Computed values

GaN grown at 600 °C with anion share 1, incorporating 30% AlN and 10^16.8 magnesium atoms per cm³ by VASP (PBEsol with hybrid band edges) → acceptor ionization energy 0.736 eV
Sn knock-out event in GaAs at +2% lattice strain by VASP (LDA) → displacement threshold Td 11.0 eV, Frenkel energy 5.31 eV, recombination barrier 0.412 eV, relaxation volume Ω_rel of the pair 2.53 Å³
trigonal Pt3CuB(01-11) surface in P3m1 by DFT-r2SCAN → surface energy γ 1.31 J m-2
LiAuO2 in C2/m by DFT-r2SCAN → average volume per atom 11.3 Å3/atom
Ta5As4 in I4/m by DFT-r2SCAN → average volume per atom 18.5 Å3/atom; vs expt.: volume = 18.29 Å³/atom (diffraction)
tetragonal Ba2ZnF6 in I4/mmm by DFT-r2SCAN → average volume per atom 15.1 Å3/atom
SnS:Na ([Na] = 10^18.41 cm⁻³, growth temperature 490 °C, anion share 1) by VASP (PBEsol with hybrid band edges) → base-10 logarithm of the hole concentration per cm³ 19.27, acceptor ionization energy 0.00140 eV, log10 of the compensating charge density in cm⁻³ 12.26, supersaturation Δμ -0.461 eV
orthorhombic Ti5(CN2)N5 in Pmmm by DFT-r2SCAN (remark: the magnetic order is undecided) → net spin moment 0.02 μB per atom
orthorhombic PtIrCl8 in C222 by r²SCAN+rVV10 → heat of formation -0.65 eV atom⁻¹
orthorhombic Nd4O4Se3 in Amm2 by DFT-r2SCAN → density 6.59 g/cm³, energy above the convex hull of competing phases -19 meV/atom; vs expt.: density = 6.86 g/cm³ (X-ray density)
germanium in the (001) face of silicon at −3 percent strain with the antimony chemical potential set to Δμ = −0.32 eV by DFT-r2SCAN → γ 0.697 J m-2, potential for clearing -0.983 eV, distance to the nearest boundary in the phase diagram 0.66 eV, seg. energy -0.0436 eV
orthorhombic AlOF in Pmmn by r²SCAN+rVV10 → density 3.53 g/cm³, energy above the convex hull of competing phases 73 meV/atom, atomisation energy per atom 6.03 eV atom⁻¹
monoclinic CaV2O6 in C2/m, neutral O-site vacancy by DFT-r2SCAN → vacancy-induced Δμ_tot 2 Bohr magnetons
SrSeF in Cmce by vdW-DF3-opt2 → density 4.76 g/cm³, energy above the convex hull of competing phases 34 meV/atom
tetragonal La3Nb2N6 in I4/mmm by DFT (LDA) → density 7.12 g/cm³, total density of states (TDOS) at EF 0.22 per eV per atom
hexagonal KZnP in P63/mmc, gap: HSE06, wavelength: 589, thickness: 500 by an independent-particle absorption spectrum (r²SCAN, shifted to HSE06's gap) → calculated blueshift of the optical absorption onset from the electronic band gap 0.05 eV, real part of the complex refractive index at 589 nm 2.97, birefringence value (Δn) at λ = 589 nm 0.954